At the DFT (PBEsol) level, Co2NiRh (Pmm2) (-0.75% biaxial strain in the (001) plane) (remark: doubtful: the differences between the cells may be largely numerical noise or rounding) shows an E_MCA (positive: easy axis, negative: easy plane) of -0.016 meV per atom and a magneto-crystalline anisotropy energy (MAE) per volume (positive values favour an easy axis) of -0.228 MJ/m³.

At the BLYP level, rocksalt CTa (Fm-3m) (-0.8% uniaxial strain along [110]) shows a DOS near EF (about ±0.2 eV) of 0.333 states/eV per atom, an avg. Fermi velocity vF of 9.114 10⁵ m/s, a strain energy per atom of 1.148 meV per atom and a stress along the uniaxial loading direction (positive for tension) of -3.922 GPa.

According to HSE06 hybrid DFT, La4PSeTe2 (P2/m) has a cell volume per atom of 30.7 Å³/atom.

According to DFT (PBEsol), AlO (Imm2) (remark: doubtful) has an electron effective mass of 0.57 mₑ.

At the vdW-DF-cx level, HfSe2Te2Zr (P-3m1) (+1% biaxial strain in the (0001) plane, other dimensions held) shows a DOS near EF (about ±0.4 eV) of 0.225 states/eV per atom.

At the DFT (PBEsol) level, AlBi5Hg2 (Cm) shows a theoretical band gap of 0.00 eV.

At the PBEsol+DMFT level, Co3CrS4 (P-43m) (+1% biaxial strain in the (001) plane) shows a maximum long-time d-shell magnetic moment in the paramagnetic phase of 0.450 Bohr magnetons, a maximum equal-time d-shell moment of 1.924 Bohr magnetons and a mass enhancement m*/m of 1.609.

At the DFT (PBEsol) level, Ba2LaTaO6 (P21/c) shows an electron effective mass of 0.73 mₑ.

At the WC level, CuLa2OP2 (C2/m) (-1.5% biaxial strain in the (001) plane, other dimensions held) shows a DOS near EF (about ±0.4 eV) of 0.157 states/eV per atom.

At the PBEsol+DMFT level, Al4CoFe3 (P4/mmm) (at 4 GPa) shows a theoretical band gap of 0.00 eV.

At the r2SCAN meta-GGA level, AuLi3S2 (R32) shows a cell volume per atom of 21.9 Å³/atom. In experiments on AuLi3S2 (Ibam), the volume is 17.04 Å³/atom (153 K, diffraction).

According to MACE-MPA-0 (machine-learned potential), LaOScSe2 (P4/nmm) has an incompressibility of 73 GPa.

At the DFT (PBEsol) level, Ge2N2O (Cmc2_1) (+1% uniaxial strain along [010]) (remark: without LO-TO splitting) shows a highest-frequency Γ mode without LO–TO splitting of 882 cm⁻¹.

At the PBEsol+DMFT level, Li2LuMnSe4 (P2/m) shows a maximum long-time d-shell magnetic moment in the paramagnetic phase of 4.062 Bohr magnetons and a maximum equal-time d-shell moment of 4.170 Bohr magnetons.

At the MACE-MPA-0+D3(BJ) (machine-learned potential) level, CO2 (Pbcn) (at 2 GPa) shows a cell volume per atom of 13.9 Å³/atom. Experimentally, CO2 (Pa-3) at ambient pressure has a volume of 14.82 Å³/atom (150 K, diffraction).

According to DFT (PBEsol), GaRu2Zn (I4/mmm) (on the lattice of Fe2ZnGa) has a DOS near EF (about ±0.4 eV) of 0.865 states/eV per atom.

At the DFT (PBEsol) level, HgK2SiTe4 (I-42m) (remark: doubtful) shows an average high-frequency dielectric constant of 8.494 and a static refractive index n(0) averaged over directions of 2.914.

At the DFT-LDA level, Ge (P43212) (+1.5% biaxial strain in the (100) plane) shows a theoretical band gap of 0.33 eV.

According to PET-OMAD-S (machine-learned potential), CuLa2Sn6 (Amm2) has a Voigt–Reuss–Hill shear modulus of 32.82 GPa, an aggregate Young's modulus Y (VRH) of 83.22 GPa, a ν_VRH of 0.268, an aggregate compressional wave velocity VP of 3.732 km/s, a transverse sound velocity vt of the polycrystalline aggregate of 2.101 km/s and a Debye temperature from elastic constants of 234.5 K.

At the r2SCAN meta-GGA level, Pb4S3Se3Zn2 (C2/m) shows a theoretical minimum direct band gap of 0.683 eV.

According to SevenNet-l3i5 (machine-learned potential), BiCa2HfO6 (P2_1/c) has a ΔHf of -2.59 eV atom⁻¹.

According to HISS+SOC, BW2 (I4/mcm) (at 9 GPa) has a cell volume per atom of 11.8 Å³/atom. Measurements on BW2 (I4/mcm) at ambient pressure find a volume of 12.26 Å³/atom (diffraction).

At the SevenNet-l3i5 (machine-learned potential) level, CoNi3Si8 (Cmmm) shows a cell volume per atom of 13.2 Å³/atom.

At the PET-OMat-S (machine-learned potential) level, Au5Pd (C2/m) shows a cell volume per atom of 17.5 Å³/atom.

At the DFT-LDA level, PtSe3TeZr (Cm) (at 0.5 GPa) shows a DOS near EF (about ±0.2 eV) of 0.253 states/eV per atom.

At the HSE06+D3(BJ) level, PtS6Sn2 (C2/m) (at 6 GPa) shows a theoretical minimum direct band gap of 2.034 eV and a reciprocal of the direction-averaged inverse hole effective mass of 0.478 mₑ.

According to MACE-MPA-0 (machine-learned potential), Ba2O2S2Sn (P2_1/m) has an incompressibility of 35 GPa.

At the DFT (PBEsol) level, C5NbZr4 (I4/m) shows a cell volume per atom of 12.3 Å³/atom.

According to HSE06+D3(BJ), C16H4F6P2O2 (P-1) has a theoretical minimum direct band gap of 2.267 eV, a Voigt–Reuss–Hill shear modulus of 4.60 GPa, an aggregate Young's modulus Y (VRH) of 12.09 GPa and a ν_VRH of 0.315.

According to r2SCAN meta-GGA, Co2Mg (Fd-3m) (spins parallel) has a DOS near EF (about ±0.2 eV) of 0.739 states/eV per atom, a degree of spin polarisation around EF of -57.27 % and a largest on-site spin moment of 1.836 Bohr magnetons.

According to r2SCAN meta-GGA, Cu2CdSnTe4 (Aem2) has a ΔHf of -0.22 eV atom⁻¹.

According to AM05, AlGaMgPd5 (I4mm) has a DOS near EF (about ±0.2 eV) of 0.346 states/eV per atom.